HSE06 hybrid DFT run on Al3NiPt2 (space group P-4m2, #115) finished: mean density of states in a window of roughly ±0.4 eV centred on EF = 0.347 states/eV per atom
r2SCAN meta-GGA run on Fe5Al6 (space group Immm), +1% biaxial strain in the (010) plane, other dimensions held finished: mean density of states in a window of roughly ±0.4 eV centred on EF = 0.672 states/eV per atom, spin polarization P close to the Fermi level = -41.56 %, max. atomic spin moment ms = 2.219 μB
r2SCAN meta-GGA run on iron monostannide (space group C2/m, #12), alternating spin-up and spin-down (010) planes finished: mean density of states in a window of roughly ±0.4 eV centred on EF = 0.522 states/eV per atom, max. atomic spin moment ms = 2.466 μB; vs measured: FeSn (hexagonal kagome (CoSn type), P6/mmm): ordered moment 1.85 μB (for Fe, 100 K)
r²SCAN+rVV10 run on AlGa2N2P (space group P63mc, #186) finished: mean density of states in a window of roughly ±0.4 eV centred on EF = 0.053 states/eV per atom
rev-vdW-DF2 run on Al2B4N5P (space group P3m1, #156) finished: mean density of states in a window of roughly ±0.4 eV centred on EF = 0.161 states/eV per atom
GGA-PBEsol run on SnNb3Te6 (space group P6322, #182) finished: mean density of states in a window of roughly ±0.4 eV centred on EF = 0.505 states/eV per atom
GGA-PBEsol run on BiFeO4 (space group I41/a, #88), 6 GPa finished: mean density of states in a window of roughly ±0.4 eV centred on EF = 0.400 states/eV per atom, spin polarization P close to the Fermi level = 51.89 %, max. atomic spin moment ms = 2.189 μB
rev-vdW-DF2 run on PtSSe (space group P3m1, #156), 3 GPa finished: mean density of states in a window of roughly ±0.4 eV centred on EF = 0.265 states/eV per atom
HSE06 hybrid DFT run on Gd3Al (space group P4mm) (remark: not the ground state) finished: mean density of states in a window of roughly ±0.4 eV centred on EF = 0.623 states/eV per atom, max. atomic spin moment ms = 7.158 μB
GGA-PBEsol run on CrSb2 (space group Pnn2), +2% uniaxial strain along [100] finished: mean density of states in a window of roughly ±0.4 eV centred on EF = 0.428 states/eV per atom, max. atomic spin moment ms = 2.508 μB, strain energy = 3.120 meV atom⁻¹, longitudinal stress in uniaxial tension (+) or compression (−) = 2.286 GPa; vs measured: unstrained CrSb2 (orthorhombic marcasite, Pnnm): ordered moment 1.9 μB (for Cr, neutron diffraction)
GGA-PBEsol run on GaZr4B (space group P4/mcc, #124), 5 GPa finished: mean density of states in a window of roughly ±0.4 eV centred on EF = 1.016 states/eV per atom
optPBE-vdW run on Fe5Co2Ni5 (space group C2/m) finished: mean density of states in a window of roughly ±0.4 eV centred on EF = 1.001 states/eV per atom, spin polarization P close to the Fermi level = -43.99 %, max. atomic spin moment ms = 2.601 μB
GGA-PBEsol run on Pd8Fe3 (space group C2/m, #12) finished: mean density of states in a window of roughly ±0.4 eV centred on EF = 0.864 states/eV per atom, spin polarization P close to the Fermi level = -34.74 %, shear modulus (VRH average) = 72.46 GPa, VRH Young's modulus = 193.8 GPa, max. atomic spin moment ms = 3.274 μB, Poisson's ratio νH in the Hill approximation = 0.337
GGA-PBEsol run on Al10Pt2WMoTi2 (space group Fmm2, #42), 5 GPa finished: mean density of states in a window of roughly ±0.4 eV centred on EF = 0.505 states/eV per atom
GGA-PBEsol run on Sr2CaCoS6 (space group P21/c), spins alternating (001) planes finished: mean density of states in a window of roughly ±0.4 eV centred on EF = 0.740 states/eV per atom, max. atomic spin moment ms = 0.432 μB, E − E(FM start) = 8.13 meV per Co atom
r2SCAN meta-GGA run on Al8Pt2Rh3Ir3 (space group C2/m, #12) finished: mean density of states in a window of roughly ±0.4 eV centred on EF = 0.258 states/eV per atom, total energy with respect to the Fmm2 configuration with 57% unlike-atom pairs = -5.344 meV atom⁻¹
optPBE-vdW run on In2Al4N3Sb3 (space group Cm), on the lattice of In2Al4N3As3 finished: mean density of states in a window of roughly ±0.4 eV centred on EF = 0.214 states/eV per atom
r2SCAN meta-GGA run on Pt6Te5S (space group R32, #155), at the lattice parameters of Pd6Te5S finished: mean density of states in a window of roughly ±0.4 eV centred on EF = 0.518 states/eV per atom
GGA-PBEsol run on Co2FeMnAs2 (space group Pmc21, #26) finished: mean density of states in a window of roughly ±0.4 eV centred on EF = 0.679 states/eV per atom, spin polarization P close to the Fermi level = -43.54 %, max. atomic spin moment ms = 2.912 μB
GGA-PBEsol run on Sc5GeSeS4 (space group C2/m, #12) finished: mean density of states in a window of roughly ±0.4 eV centred on EF = 0.213 states/eV per atom
AM05 run on Cu5Pt4Co3 (space group P3m1, #156), uniaxial strain ∥ [11-20]: +1.5% finished: mean density of states in a window of roughly ±0.4 eV centred on EF = 0.767 states/eV per atom, spin polarization P close to the Fermi level = -33.41 %, max. atomic spin moment ms = 1.754 μB
r2SCAN meta-GGA run on Ti3ZrB2 (space group P1, #1), P1-type order, 41% pairs of dissimilar atoms finished: mean density of states in a window of roughly ±0.4 eV centred on EF = 0.724 states/eV per atom, energy difference ΔE with respect to the Cm ordered configuration = -1.044 meV atom⁻¹
r2SCAN meta-GGA run on Mo12AlTi (space group P2/m, #10), 12 GPa finished: mean density of states in a window of roughly ±0.4 eV centred on EF = 0.573 states/eV per atom
r²SCAN+rVV10 run on Ti2TaSn (space group P42/mmc) finished: mean density of states in a window of roughly ±0.4 eV centred on EF = 1.317 states/eV per atom
HSE06 hybrid DFT run on LaCoGe (space group P4/nmm), no spin finished: mean density of states in a window of roughly ±0.4 eV centred on EF = 0.867 states/eV per atom
r2SCAN meta-GGA run on MnZr2S4 (space group Fd-3m, #227), nonmagnetic calculation finished: mean density of states in a window of roughly ±0.4 eV centred on EF = 0.831 states/eV per atom
r2SCAN meta-GGA run on GeSi4C2 (space group R3m), +1% biaxial strain in the (0001) plane finished: mean density of states in a window of roughly ±0.4 eV centred on EF = 0.146 states/eV per atom, strain energy = 1.797 meV atom⁻¹, ⟨σ∥⟩ (tension positive) = 1.963 GPa
GGA-PBEsol run on Ga2NSb (space group P3m1, #156) finished: mean density of states in a window of roughly ±0.4 eV centred on EF = 0.296 states/eV per atom
GGA-PBEsol run on PuIn3 (space group P4/mmm), +2.4% biaxial strain in the (001) plane (remark: not the ground state) finished: mean density of states in a window of roughly ±0.4 eV centred on EF = 2.050 states/eV per atom, max. atomic spin moment ms = 5.154 μB, strain energy = 7.823 meV atom⁻¹, ⟨σ∥⟩ (tension positive) = 2.169 GPa
HSE06 hybrid DFT run on Pt16BiAs (space group C2/m) finished: mean density of states in a window of roughly ±0.4 eV centred on EF = 0.712 states/eV per atom
rev-vdW-DF2 run on Pt2SnHfTe8 (space group P2/m, #10) finished: mean density of states in a window of roughly ±0.4 eV centred on EF = 0.416 states/eV per atom
r2SCAN meta-GGA run on VRhPtPd (space group P4mm) finished: mean density of states in a window of roughly ±0.4 eV centred on EF = 0.908 states/eV per atom